Computed values

Sr6LaCr(BO3)6 in R-3, rhombohedral; HSE; computed minimum direct band gap 5.36 eV; mass density 4.34 g/cm^3; decomposition energy ΔE_d (compound minus competing phases) -2 meV/atom
TbFeAl in Amm2, orthorhombic; r²SCAN; formation energy from the elements -0.29 eV/atom
(0 1 1)-oriented Y12Si5S28 surface in P1, triclinic; r²SCAN+rVV10; surface energy γ 0.78 J/m2
Ti3Zn3N in Fd-3m, cubic; r²SCAN; atomic volume 13.2 A^3/atom
Fe14InGe in P4/mmm; r²SCAN; site magnetic moment (max.) 2.98 μB; μ_0M_s 2.18 T; Fermi-level spin polarization magnitude 47 %; FM stabilisation energy against the most favourable competing order 46 meV per magnetic atom
Co7Pt3 in C2/m, (310) surface; r²SCAN+rVV10; vacuum work function 4.88 eV
GaGe2Sb in I-42d, interstitial Pd; r²SCAN+rVV10; binding energy of a single interstitial Pd atom -0.54 eV; relaxation volume of one Pd interstitial 12.0 Å3; ΔM_tot of the cell on adding one Pd atom 0.00 μB
NaCl in P63/mmc; r²SCAN; bulk modulus B 21 GPa [expt.: NaCl (NaCl structure, Fm-3m): bulk modulus = 24 GPa (298 K, adiabatic)]
Co16CuSi15 in Fm-3m, cubic; r²SCAN; bulk modulus B 238 GPa
Hf3Mo2Ge3 in P63/mcm, hexagonal; r²SCAN; formation energy from the elements -0.58 eV/atom
SrIr2Ge2 in I4/mmm, tetragonal; r²SCAN+rVV10; net spin moment 0.00 μB per atom
LiMgGa2 in I4/mmm, tetragonal; r²SCAN+rVV10; bulk modulus B 53 GPa
(1 0 0)-oriented Pd5B2 surface in C2/c, monoclinic; RPBE; vacuum work function 4.41 eV
RhNbO4 in I41md, (100) surface; r²SCAN; valence band maximum below the vacuum level 6.29 eV
AuZnGa in F-43m, (331) surface; r²SCAN; surface energy γ 0.89 J/m2
CrBr3 (chromium(III) bromide) in C2/m, monoclinic; r²SCAN+rVV10; atomic volume 26.6 A^3/atom [expt.: CrBr3 (R-3): volume = 25.74 Å³/atom (diffraction)]
(1 0 1)-oriented tetragonal diplatinum silicide surface; r²SCAN; surface energy γ 1.40 J/m2
SrPbBi2TiNb2O12 in I4mm, tetragonal; r²SCAN+rVV10; net spin moment 0.00 μB per atom
(0 0 1)-oriented SbAsSe3 surface in Pnma, orthorhombic; HSE06, as a correction to r²SCAN+rVV10; ionisation energy calculated with HSE06 5.23 eV; E_vac − E_C (HSE06) 4.37 eV
CaY2O4 in Pnma, (010) surface, against: GaN; band alignment (HSE06, as a correction to r²SCAN); E_CBM − E_CBM(GaN) at the HSE06 level 3.31 eV; E_v(GaN) − E_v at the HSE06 level -1.19 eV; barrier height min(Φ_e, Φ_h) from GaN at the HSE06 level -1.19 eV
(10-10)-oriented ε-niobium mononitride surface; r²SCAN; surface energy γ 1.40 J/m2
Gd2Ni2O5 in Ima2, orthorhombic; r²SCAN+U; mass density 7.59 g/cm^3; decomposition energy ΔE_d (compound minus competing phases) 152 meV/atom
Zr3N in R-3c, rhombohedral, Bi at infinite dilution; r²SCAN; enthalpy of solution of Bi 1.50 eV; Bi dissolution enthalpy under solute-saturated conditions 2.78 eV; volume change per Bi solute atom 3.1 Å3
Mg16Zn8TeSe15S8 in P1, triclinic; r²SCANh; formation energy from the elements -1.32 eV/atom